Within GGA-PBEsol, CaBiSbO₄ (space group Cm, no. 8) ((1,1) superlattice) is found to have a heat of formation of -1.8 eV per atom. As measured, TaB2 (P6/mmm) has a shear modulus of 228 GPa (powder) and a Young's modulus of 550 GPa. Within GGA-PBEsol, AlB2-type TaB₂ is found to have a N(E) within ~0.4 eV of EF of 0.326 states/eV per atom, a Voigt–Reuss–Hill shear modulus of 215.6 GPa, a Hill Young's modulus EH of 527.8 GPa, a single-crystal elastic constant C11 of 627.9 GPa, a single-crystal elastic constant C12 of 149.7 GPa and a single-crystal elastic constant C13 of 208.7 GPa. Within r²SCAN, Cd₂OTe (space group I4̄2d, no. 122) is found to have an a of 5.809 Å, a unit cell dimension c of 11.37 Å, a volumetric mass density of 6.378 g cm⁻³, a ⟨dNN⟩ of 2.382 Å and a mean interatomic distance between cadmium and its 2 nearest neighbouring atoms of 2.229 Å. ordered ZnSe₀.₅S₀.₅ (space group P4̄m2, no. 115) ((2,2) superlattice) was studied in HSE, where its reciprocal of the direction-averaged inverse hole effective mass equals 0.370 m_0. Ba2ScBiN6 (space group P4/mmm) (2 + 2 superlattice) was studied in r2SCAN+SOC, where its heat of formation equals 0.4 eV per atom. NiSiGe (space group P4/nmm, no. 129) ((1,1) superlattice) was studied in r²SCAN, where its N(E) within ~0.4 eV of EF equals 0.297 states/eV per atom. Within PBEsol+U, ordered CuIn₀.₅Ga₀.₅O₂ (space group R3̄m, no. 166) ((2,2) superlattice) is found to have a me* of 0.34 m_0. Within HSE, Cs₂AuCuTeSe (space group Cm, no. 8) ((1,1) superlattice) is found to have a calculated VBM–CBM gap of 2.4 eV. Within HSE, ordered KZr₀.₅Ti₀.₅O₃ (space group Cm, no. 8) ((1,1) superlattice) is found to have a V/N of 13 Å³/atom. Within PBEsol+SOC, SmInSe2 (space group R-3m) is found to have a N(E) within ~0.4 eV of EF of 1.984 states/eV per atom, a max. atomic spin moment ms of 5.274 μB and a largest absolute orbital contribution to an atom's magnetic moment of 2.004 μB. Within PET-OMat-S (machine-learned potential), W₂B₃ (space group Cmcm, no. 63) is found to have a heat of formation of -0.2 eV per atom. AgRhCo (space group Pmm2, no. 25) was studied in PET-OMat-S (machine-learned potential), where its heat of formation equals 0.2 eV per atom.